Computed values

We ran PBE+D3(BJ) on PdPt3Te4 (Cm) and found that its ΔEf is -0.30 eV atom⁻¹.
We ran DFT (PBE) on Mn3Sn (P63/mmc) (+1% biaxial strain in the (0001) plane, other dimensions held) (remark: doubtful) and found that its N(E) within ~0.2 eV of EF is 0.815 states/eV per atom and its near-EF spin polarization is -10.01 %.
When NiSi (Pmmn) (+1.2% uniaxial strain along [010]) is calculated with DFT (PBEsol), the N(E) within ~0.2 eV of EF is 0.271 states/eV per atom, the mean Fermi speed is 5.807 10⁵ m/s, the strain energy Es is 0.255 meV atom⁻¹ and the σ (uniaxial, tension positive) is 0.361 GPa.
We ran PET-OMat-S (machine-learned potential) on ordered Ta0.5Nb0.5C (P4/mmm) and found that its elastic stiffness coefficient c44 is 130.4 GPa, its polycrystalline Poisson's ratio ν (Hill average) is 0.266, its longitudinal wave speed cL in a polycrystal is 6.922 km/s, its polycrystalline shear wave velocity is 3.910 km/s and its Debye temperature derived from elastic moduli is 576.6 K.
We ran DFT (PBEsol) on LaMnAsBi (I4/mmm) and found that its atomic volume is 23.3 Å^3/atom.
We ran r2SCAN+D3(BJ) on orthorhombic SiSe2 and found that its unit-cell edge length a is 5.953 Å, its b is 9.655 Å, its cell length c is 5.840 Å, its mass per unit volume is 3.681 g/cm^3, its average distance from each atom to its closest neighbor is 2.281 Å and its minimum first-shell distance around Si is 2.281 Å. Experiment gives SiSe2 (Ibam) a = 5.998, b = 9.669, c = 5.851 Å (diffraction, on the paper's own axes) and a density of 3.65 g/cm³.
When PdAg5Sn2 (Pmm2) is calculated with RPBE (remark: doubtful: it includes the strain energy of another functional's geometry), the ΔEf is -0.08 eV atom⁻¹.
We ran DFT (LDA) on Ni9Pt2Co (P4/mmm) and found that its N(E) within ~0.4 eV of EF is 1.535 states/eV per atom, its near-EF spin polarization is -57.67 % and its maximum atom-resolved spin moment is 1.775 μB.
We ran DFT (PBEsol) on Rb4GeS4 (P-43m) and found that its unit-cell edge length a is 6.563 Å, its mass per unit volume is 3.188 g/cm^3, its average distance from each atom to its closest neighbor is 2.692 Å, its minimum first-shell distance around Ge is 2.246 Å and its distance from germanium to the furthest atom in its first coordination sphere is 2.246 Å.
When ScInSi2O7 (C2/c) is calculated with DFT (PBEsol), the ΔEf is -2.81 eV atom⁻¹.
We ran GW (G0W0@LDA) on K2AgCl3 (P-3m1) and found that its calculated minimum vertical band gap is 4.982 eV.
We ran hybrid DFT (HSE06) on a 2D sheet of PbO and found that its IP is 5.15 eV.
We ran DFT (r2SCAN) on a 2D sheet of ordered AlSe0.5S0.5 (-2% biaxial strain in its plane) (remark: without LO-TO splitting) and found that its maximum zone-center phonon frequency (no LO-TO splitting) is 492 1/cm.
When HLuO2 (Pmn21) is calculated with DFT (r2SCAN), the εs is 11.6.
When Sn3Ge4Se4Te3 (R3m) is calculated with DFT (PBE) (remark: doubtful: the gap is so narrow that the bands may be inverted), the directionally averaged hole effective mass (harmonic mean) is 0.106 m0.
We ran MACE-MPA-0 (machine-learned potential) on ordered In0.75Ga0.25Te (I422) (+3% biaxial strain in the (001) plane) and found that its strain energy Es is 7.011 meV atom⁻¹ and its half-trace of the in-plane stress tensor (compression negative) is 1.107 GPa.
We ran PBE0 on rutile SnO2 and found that its calculated minimum vertical band gap is 3.083 eV. When SnO2 (P42/mnm) is measured, the band gap is 3.6 eV (tetragonal).
When In3Ga5TeSe7 (Cm) (+0.8% biaxial strain in the (100) plane) is calculated with PBE+D3(BJ), the calculated minimum vertical band gap is 0.324 eV.
We ran r2SCAN+rVV10 on ScPbPI2 (P-6m2) and found that its ΔEf is -0.73 eV atom⁻¹.
We ran optB88-vdW on LaTaO4 (I-4m2) (-0.5% uniaxial strain along [110]) and found that its strain energy Es is 0.115 meV atom⁻¹ and its σ (uniaxial, tension positive) is -0.451 GPa.
When La2TaNbO8 (C2) (-2.25% biaxial strain in the (100) plane) is calculated with DFT (r2SCAN), the unit-cell edge length a is 7.235 Å, the b is 11.23 Å, the cell length c is 5.063 Å, the mass per unit volume is 6.974 g/cm^3, the average distance from each atom to its closest neighbor is 1.983 Å and the minimum first-shell distance around Ta is 1.871 Å.
When SrAl2B2O7 (R32) (on the lattice of BaAl2B2O7) is calculated with r2SCAN+rVV10, the calculated electronic band gap is 4.92 eV.
When PbSrRu2O6 (Fm-3m) (on the lattice of BaSrRu2O6) is calculated with vdW-DF-cx, the N(E) within ~0.2 eV of EF is 0.528 states/eV per atom, the near-EF spin polarization is 13.16 % and the maximum atom-resolved spin moment is 1.117 μB.
We ran SevenNet-0 (machine-learned potential) on PbCl2-type ThS2 (Pnma) and found that its atomic volume is 22.6 Å^3/atom. As measured, ThS2 (Pnma) has a volume of 22.25 Å³/atom (diffraction).
We ran DFT (PBE) on Sr2PH (P4/mmm) and found that its N(E) within ~0.2 eV of EF is 0.047 states/eV per atom, its VRH shear modulus G is 26.31 GPa, its VRH Young's modulus is 64.40 GPa, its elastic stiffness coefficient c11 is 87.28 GPa, its elastic stiffness coefficient c12 is 30.59 GPa and its elastic stiffness coefficient c13 is 6.30 GPa.
When AlGaP2O8 (C2) is calculated with DFT (r2SCAN), the calculated electronic band gap is 5.75 eV.
We ran DFT (r2SCAN) on Hf2V2Si3Ge (Pm) (+2.4% biaxial strain in the (001) plane, other dimensions held) (remark: doubtful) and found that its strain energy Es is 19.79 meV atom⁻¹.
When Ba2MnCu2O5 (Cmmm) is calculated with DFT (r2SCAN), the maximum atom-resolved spin moment is 4.160 μB.
When PbSnSeTe (R3m) is calculated with DFT (r2SCAN), the calculated electronic band gap is 0.45 eV.
When CdI2-type PtSe2 is calculated with r2SCAN+rVV10 (remark: doubtful: it relaxed to a cell whose proportions differ from the given one's by over 8%), the N(E) within ~0.2 eV of EF is 0.103 states/eV per atom.
When HfWS3Se (P3m1) (on the lattice of ReWS3Se) is calculated with vdW-DF-cx, the density of states at the Fermi level is 0.222 states/eV per atom.
When Ga3AlP2As2 (Amm2) (-1.2% uniaxial strain along [010]) is calculated with DFT (PBE), the distance from aluminum to the furthest atom in its first coordination sphere is 2.451 Å and the avg. transverse strain εT is 0.268 %.